Computed values

compound, symmetry, functional, remark, result, lab value
HfNCl, R-3m, r2SCAN+rVV10, -, shear modulus μ 27 GPa; Young's modulus 71 GPa, -
Ge₃O₈Si, #154, r²SCAN, no self-trapped carrier was found, E_ST (electron) 0.00 eV, -
As₄BaMg₅, #164, r²SCAN, -, volumetric mass density 3.88 g/cm3; energy above the convex hull of competing phases 27 meV per atom; cohesive energy per atom 3.15 eV atom⁻¹, -
Au₃YZn₂, #194, r²SCAN, -, volumetric mass density 12.12 g/cm3; energy above the convex hull of competing phases 10 meV per atom; cohesive energy per atom 3.46 eV atom⁻¹; DOS at E_F 0.32 per eV per atom, -
Mg₂O₃Sr, #164, r²SCAN, -, theoretical band gap 3.83 eV, -
zincite (OZn), -, r²SCAN, -, electron density-of-states effective mass 0.20 m_0; DOS effective mass m_d* for holes 2.95 m_0; minimum CB to CB+1 separation ΔE_min around the CBM 4.49 eV; electron effective mass in the lightest direction 0.20 m_0; effective electron mass m_n* in the direction of largest mass 0.21 m_0; energy separation between the CBM and the opposite-spin conduction band edge 0.00 eV, electron mass = 0.28 m_e (density-of-states)
CuHf₆N₄, #164, r²SCAN, -, average volume per atom 13.7 Å3/atom, -
Nb₃Te₂, #139, r2SCAN+D3, -, magnetic moment per atom 0.00 Bohr magnetons per atom, -
Al₃Hf₂, #43, r²SCAN, -, volumetric mass density 8.12 g/cm3; energy above the convex hull of competing phases 20 meV per atom; cohesive energy per atom 5.22 eV atom⁻¹; DOS at E_F 0.45 per eV per atom, density = 8.036 g/cm³ (X-ray)
C₂Hf₃Sb (0001) surface, #194, r²SCAN, "on the Hf side of (0001), nearest to Hf", H₂ dissociation barrier starting from the gas-phase molecule at the r2SCAN level 0.071 eV; r2SCAN saddle-point energy for H₂ dissociation 0.07 eV, -
Na₂O₁₂P₂SY₂, #9, r²SCAN, -, r2SCAN high-frequency relative permittivity 2.50, -
F₆GaLiRb₂, #166, r2SCAN+rVV10, -, shear modulus μ 29 GPa; Young's modulus 73 GPa, -
TiW₃, #71, r²SCAN, -, magnetic moment per atom 0.00 Bohr magnetons per atom, -
9M-BaIrO₃, -, r²SCAN, the magnetic order is undecided, largest atom-resolved magnetic moment 0.29 μB; saturation magnetization 0.00 T; magnitude of the spin polarization at the Fermi level 0.00 %; energy change from FM to the most stable non-FM ordering -1 meV per magnetic atom, "net moment = 0.006 μB/atom (a weak ferromagnet's, saturated only at 20 T, at 5 K)"
In₂Pd₂Y, #11, RPBE, -, DFT-RPBE adsorption energy E_ads of H -0.50 eV; RPBE adsorption energy difference E_ads(H) − E_ads(S) 2.11 eV, -
CrRh5, Cmmm, r²SCAN, -, bulk modulus B_0 241 GPa, -
Pt₃Zr (0001) surface, #194, r²SCAN, -, E_vac − E_F 5.00 eV, -
Ga₃GdGeNi, #139, r²SCAN, -, volumetric mass density 7.99 g/cm3; energy above the convex hull of competing phases 140 meV per atom; cohesive energy per atom 3.93 eV atom⁻¹; DOS at E_F 0.40 per eV per atom, -
Ni₇Pd (111) surface, #225, r²SCAN, -, surface energy 1.93 J/m^2, -
HgNa₂SnTe₄ (110) surface, #82, r2SCAN+rVV10, -, surface energy 0.26 J/m^2, -
Mg16Hf7TcO32, C2/m, HSEsol, -, enthalpy of formation -3.04 eV atom⁻¹, -
La7CrNb24O72, P1, r²SCAN, the magnetic order is undecided, magnetic moment per atom 0.03 Bohr magnetons per atom, -
Ho₅SbTe₅, #12, r2SCAN+rVV10, -, shear modulus μ 35 GPa; Young's modulus 88 GPa, -
AsTiZr (112) surface, #62, r2SCAN+rVV10, -, surface energy 2.11 J/m^2, -